Q: What does MGGAC give for BaCa₂Hg₄ (space group Immm)?
A: The electronic DOS in a window of about ±0.2 eV centered on the Fermi energy is 0.729 states/eV per atom.

Q: What does PBEsol give for Mn2RuGa (space group P4/mmm) (at 8 GPa)?
A: The atomic volume is 12.3 Å³/atom.

Q: What does r²SCAN+D3(BJ) give for C₈H₇NO₂ (space group P2₁) (P = 1 GPa) (remark: doubtful: two programs disagree under rVV10)?
A: The lattice parameter along the a axis is 3.676 Å.

Task: estimate the r²SCAN result for BaCdAg₂Te₂F₂ (space group P4mm).
Answer: ΔH_f -1.55 eV/atom

Task: estimate the PET-MAD-S 1.6+D3(BJ) (machine-learned potential) result for SnPt₂S₄Se₂ (space group P3m1) (biaxial ε_∥ = +0.75%, (0001) plane).
Answer: atomic volume 20.8 Å³/atom

Task: estimate the HSE06 result for silver dicyanamide (space group Cmcm) (under uniaxial strain of +2% in the [001] direction, other dimensions fixed).
Answer: calculated smallest direct gap 4.434 eV

Experiment gives unstrained PdCoO2 (R-3m) a band gap of 0 eV (a metal, no gap).
Task: estimate the HSE06 result for delafossite PdCoO₂ ([11̄00], [0001] shear strain component = +4.5%).
Answer: calculated band gap 0.00 eV

Task: estimate the HSE06 result for beta-cristobalite silica (space group I4̄2d) ([100], [001] shear strain component = +4.5%).
Answer: average distance from each atom to its closest neighbor 1.609 Å, min. Si–1NN distance 1.609 Å and largest Si–ligand distance in the first coordination shell 1.611 Å

Task: estimate the PBEsol result for Zr6SiAs2 (space group P-62m).
Answer: C33 216.5 GPa, C44 84.05 GPa, VRH Poisson's ratio 0.271, v_L (polycrystal) 5.844 km/s, shear sound speed (polycrystalline) 3.275 km/s and elastic-constant Debye temperature T_D 404.6 K

Q: What does HSE06 give for chalcopyrite CuBSe₂?
A: The lattice parameter along the a axis is 5.322 Å, the length of lattice vector c is 9.578 Å, the density is 5.688 g/cm^3 and the average distance from each atom to its closest neighbor is 2.160 Å.

Q: What does r²SCAN give for Ni5Cu7 (space group P3m1) (+2.4% biaxial strain in the (0001) plane) (remark: doubtful: the run may have ended in a false, metastable or unconverged electronic or spin state)?
A: The spin polarisation in the vicinity of the Fermi level is -36.34 %.

Q: What does r²SCAN give for Cu₂SnTe₃ (space group Imm2) (P = 2 GPa)?
A: The largest Cu–ligand distance in the first coordination shell is 2.552 Å and the volume strain ε_V is -3.522 %.

Task: estimate the PET-OMat-S (machine-learned potential) result for Ba₂ScSnO₆ (space group Fm3̄m).
Answer: atomic volume 14.9 Å³/atom

Q: What does LDA give for PbHfN2 (space group P4/nmm)?
A: The conduction-band effective mass is 0.21 m_e.

Q: What does r²SCAN+rVV10 give for Si₂Te (space group Cmcm)?
A: The atomic volume is 25.9 Å³/atom.

Task: estimate the r²SCAN+D3(BJ)+SOC result for In2W3O12 (space group Pbcn) (+3% biaxial strain in the (001) plane, other dimensions held).
Answer: calculated band gap 4.93 eV

Q: What does LDA give for MnFeGe (space group P6₃/mmc) (P = 3 GPa)?
A: The electronic DOS in a window of about ±0.2 eV centered on the Fermi energy is 0.772 states/eV per atom, the spin polarisation in the vicinity of the Fermi level is 2.02 % and the largest on-site spin moment is 2.103 μ_B.

Q: What does SevenNet-0 (machine-learned potential) give for Ca₅Au₄Al (space group P4/mmm)?
A: The C44 is 18.89 GPa, the VRH Poisson's ratio is 0.342, the v_L (polycrystal) is 3.107 km/s, the shear sound speed (polycrystalline) is 1.522 km/s and the elastic-constant Debye temperature T_D is 174.6 K.

Q: What does MACE-MPA-0 (machine-learned potential) give for In2Al2P3Sb (space group R3m)?
A: The atomic volume is 25.4 Å³/atom.

Task: estimate the PBEsol result for Pb₃Hg₂S₂Te₃ (space group Cm) (under uniaxial strain of +1.6% in the [010] direction, other dimensions fixed).
Answer: elastic strain energy 0.921 meV atom⁻¹ and σ (uniaxial, tension positive) 0.699 GPa

Q: What does HSE06 give for PtGeNiSi₃ (space group Pm)?
A: The electronic DOS in a window of about ±0.4 eV centered on the Fermi energy is 0.228 states/eV per atom.

Task: estimate the PBEsol result for SrMgGa₄ (space group P6̄m2).
Answer: lowest optical-branch frequency at the BZ center (negative for an imaginary mode) 77.77 1/cm

Q: What does HSE06+D3(BJ) give for BiIn₂ScTe₆ (space group Cm)?
A: The calculated smallest direct gap is 1.185 eV.

Task: estimate the rSCAN result for ordered PtS₀.₂Se₀.₈Te (space group P3m1) (+1% equibiaxial strain in (0001), other strain components zero).
Answer: electronic DOS in a window of about ±0.4 eV centered on the Fermi energy 0.346 states/eV per atom

As measured, unstrained NaTbSe2 (α-NaFeO2 type, R-3m) has a = 4.142, c = 20.8 Å (hexagonal axes).
Q: What does PBEsol give for NaTbSe₂ (space group R3̄m) (biaxial ε_∥ = +1.5%, (112̄0) plane)?
A: The length of lattice vector c is 20.94 Å, the density is 5.483 g/cm^3, the average distance from each atom to its closest neighbor is 2.902 Å, the min. Se–1NN distance is 2.859 Å, the largest Se–ligand distance in the first coordination shell is 3.076 Å and the strain perpendicular to the (112̄0) plane is -0.776 %.

Q: What does HSE06 give for Rb₃VCO₈ (space group Cm)?
A: The calculated band gap is 4.18 eV.

Task: estimate the r²SCAN result for Mn2CrIr2CuGa2 (space group P-4m2).
Answer: calculated band gap 0.00 eV

Q: What does PBEsol give for BeHg3S4 (space group P-43m)?
A: The conduction-band effective mass is 0.08 m_e.

Task: estimate the r²SCAN result for NbMoC₂ (space group P6̄m2).
Answer: density 8.087 g/cm^3 and average distance from each atom to its closest neighbor 2.212 Å

Q: What does evGW0@r²SCAN give for C₄H₅NO₃ (space group P2₁2₁2₁)?
A: The calculated smallest direct gap is 8.022 eV.

Task: estimate the MS-PBEl result for Sr₂IrPtO₆ (space group P3̄m1).
Answer: calculated band gap 0.00 eV

Q: What does PBEsol give for FrHgCu₂S₂ (space group C2/m)?
A: The elastic-constant Debye temperature T_D is 133.6 K.